Simulation summary

B2 LaMg by DFT (PBE) -> density 4.347 g/cm³, mean distance to the nearest neighbour 3.434 Å, lattice constant a 3.965 Å, mean distance from the Mg site to its 8 nearest neighbours 3.434 Å; vs lab value: a = 3.96 Å (diffraction)
SrGeS3 [R32] by r2SCAN meta-GGA -> formation energy -0.90 eV/atom
WMoSe4, atomically thin sheet, uniaxial strain ε_xx = +1.6%, x ∥ shortest lattice vector by DFT (PBEsol) -> transverse strain in the plane -0.321 %
Si5Ge3 [P-43m], at p = 0.5 GPa by r2SCAN meta-GGA (remark: without LO-TO splitting) -> highest zone-center phonon frequency 477 cm-1
Mo2SSe3 [P-3m1] by GFN1-xTB (tight binding) (remark: doubtful: it relaxed to a cell whose proportions differ from the given one's by over 8%) -> shear modulus (Hill average) 21.23 GPa, Young's modulus (Hill average) 55.08 GPa, elastic constant C11 130.3 GPa, elastic constant C12 32.19 GPa, elastic constant C13 8.54 GPa
CdBr2, sheet by DFT (PBEsol) -> ionization energy 7.17 eV
rock-salt lead(II) telluride by GW (G₀W₀@PBE) -> calculated smallest direct gap 0.957 eV; vs lab value: smallest direct gap 0.32 eV (rocksalt, 300 K, direct)
GeSi3 [R3m], at p = 4 GPa by DFT (PBEsol) -> volume 19.9 Å³/atom